| Crystal | Space group | Case | Theory | Result | measured |
|---|---|---|---|---|---|
| Sr2CaGa6 | P6/mmm, hexagonal | - | r2SCAN meta-GGA | density ρ 4.71 g/cm^3; energy above the convex hull of competing phases 12 meV per atom; cohesion energy 3.11 eV/atom; electronic density of states at the Fermi level N(EF) 0.39 per eV per atom | - |
| CaInCl4 | C2/m | - | r²SCAN+rVV10 | magnetic moment per atom 0.0 μ_B/atom | - |
| ZnGa2SiN4 | I-42m, tetragonal | - | r2SCAN meta-GGA | effective hole mass mh* along the direction of largest mass 1.83 m_e; splitting between the top two valence bands at the VBM 0.99 eV; smallest splitting between the lowest and next conduction bands near the conduction band minimum 0.85 eV; minimum VB1–VB2 splitting over states near the VBM 0.09 eV | - |
| β-Ga2O3 | C2/m | - | r²SCAN+rVV10 | static relative permittivity 11 | static permittivity = 10 (approximate) |
| CaMgP2 | R-3m, rhombohedral | - | r2SCAN meta-GGA | hyperbolic bandwidth 0.49 eV; chroma 5; color coordinate L* 67; a* value 3; b* (yellowness/blueness) 4; minimum plasma energy over polarizations 3.09 eV | - |
| ZrSn2S6 | P21/m, monoclinic | - | r2SCAN meta-GGA | density ρ 3.94 g/cm^3; energy above the convex hull of competing phases 18 meV per atom; cohesion energy 4.23 eV/atom | - |
| BaAg2Au2Sb2 | R-3m, rhombohedral | - | r²SCAN+rVV10 | magnetic moment per atom 0.0 μ_B/atom | - |
| Pd2AgH2 | P-3m1, trigonal | - | r2SCAN meta-GGA | magnetic moment per atom 0.0 μ_B/atom | - |
| NaCdIn2 | R-3m, rhombohedral | - | r²SCAN+rVV10 | density ρ 6.35 g/cm^3; energy above the convex hull of competing phases 63 meV per atom; cohesion energy 2.04 eV/atom; electronic density of states at the Fermi level N(EF) 0.36 per eV per atom | - |
| TbAgSe2 | P212121 | temperature: 300 | Boltzmann equation in r²SCAN | average lattice thermal conductivity at 300 K (r2SCAN) 0.80 W m⁻¹ K⁻¹; lattice thermal conductivity along the least conductive direction at 300 K (BTE, r2SCAN) 0.75 W m⁻¹ K⁻¹; ratio of κL in the most conductive direction to that in the least conductive at 300 K (Boltzmann transport, r²SCAN) 1.15; r2SCAN Boltzmann-equation mean phonon linewidth relative to frequency at 300 K 5.6 %; wave-like tunneling fraction of the lattice thermal conductivity at 300 K from the Boltzmann transport equation with r2SCAN 26 % | - |
| Cs2AlH5 | I4mm, tetragonal | - | r2SCAN meta-GGA | density ρ 3.01 g/cm^3; energy above the convex hull of competing phases 15 meV per atom; cohesion energy 2.39 eV/atom | - |
| CuAlSi2As4 | I-4 | - | r2SCAN meta-GGA | density ρ 4.40 g/cm^3; energy above the convex hull of competing phases -5 meV per atom; cohesion energy 3.78 eV/atom | - |
| ThMgH6 | R-3m, rhombohedral | - | r²SCAN+rVV10 | magnetic moment per atom 0.0 μ_B/atom | - |
| alpha-B2O3 | P3121 | - | DD-r²SCANH | bandgap difference (lowest direct − fundamental, DD-r2SCANH) 0.27 eV | - |
| Lu2Ni2Pb | Cmmm, orthorhombic | - | r²SCAN+rVV10 | largest plasma energy ħω_p along any direction 5.34 eV; plasma frequency anisotropy (ωp,max − ωp,min) 3.22 eV | - |
| TiO(OH)2 | Amm2, orthorhombic | - | r²SCAN+rVV10 | theoretical Eg (direct) 2.96 eV | - |
| CaSiF6 | R-3, rhombohedral | - | r2SCAN meta-GGA | density ρ 2.78 g/cm^3; energy above the convex hull of competing phases -68 meV per atom | CaSiF6 (phase not stated): density = 2.66 g/cm³ (291 K) |
| ScZr | C2/m, monoclinic | - | PBEsol, fully quasi-harmonic | mean linear thermal expansion coefficient at 300 K (full QHA, PBEsol) 7.1 ppm/°C | - |
| ordered Zr0.5Ti0.5O2 | Pc, monoclinic | - | r2SCAN meta-GGA | density ρ 5.21 g/cm^3; energy above the convex hull of competing phases 9 meV per atom; cohesion energy 7.15 eV/atom | Zr0.5Ti0.5O2 (orthorhombic, Pbcn): density = 5.06 g/cm³ |
| beta-BiI | - | - | r2SCAN meta-GGA | electron DOS mass 0.36 m_e; lightest-direction me* (r2SCAN) 0.12 m_e; maximum directional electron effective mass 2.11 m_e; splitting between the lowest and next conduction bands at the conduction band minimum 0.64 eV; density of states effective mass of holes mdh 1.31 m_e; smallest principal effective mass of holes 0.43 m_e | electron mass = 0.15 m_e (2.6e+18 carriers per cm³, in the basal plane, Shubnikov-de Haas cyclotron mass) |
| SrLaON | I41md, tetragonal | - | r²SCAN+rVV10 | theoretical VBM–CBM gap 1.1 eV | - |
| SrCaTi2O6 | R3 | - | r2SCAN meta-GGA | theoretical change in the minimum direct gap per unit volumetric strain 4.56 eV | - |
| TlAlMo2O8 | P-3, trigonal | - | r2SCAN meta-GGA | average volume per atom 16 Å³ per atom | - |
| PON | Pmmn, orthorhombic | - | r2SCAN meta-GGA | formation energy -1.0 eV/atom | PON (alloy, I-42d): formation enthalpy = -371.7 kJ/mol (298 K, high-temperature solution calorimetry in sodium molybdate melt) |
| SbSeI | Pnma, orthorhombic | - | r²SCAN+rVV10 with independent particles and r²SCAN+rVV10's gap, at long wavelengths | static birefringence Δn (IPA) 0.629; n(0) (IPA) 3.37 | - |
| ordered Sn0.75Ge0.25Te0.25S0.75 | Pmn21, orthorhombic | - | r2SCAN meta-GGA | average volume per atom 27 Å³ per atom | - |
| HfSn | P213, cubic | - | r2SCAN meta-GGA | density ρ 10.99 g/cm^3; cohesion energy 5.11 eV/atom; electronic density of states at the Fermi level N(EF) 0.862 per eV per atom | - |
| YGaO3 | R3c, rhombohedral | - | HSE06 hybrid DFT | theoretical Eg (direct) 5.76 eV | - |
| NaLi2Bi | Fm-3m, cubic | - | r2SCAN meta-GGA | formation energy -0.6 eV/atom | - |
| ordered ZnBr3.5Cl0.5 | C2/c, monoclinic | - | r2SCAN meta-GGA | high-frequency dielectric constant 4.42 | - |
| RaAcPt2 | Pmn21 | - | r2SCAN meta-GGA | formation energy -1.0 eV/atom | - |
| K2SnS3 | Cmc21, orthorhombic | - | r²SCAN+rVV10 | magnetic moment per atom 0.0 μ_B/atom | - |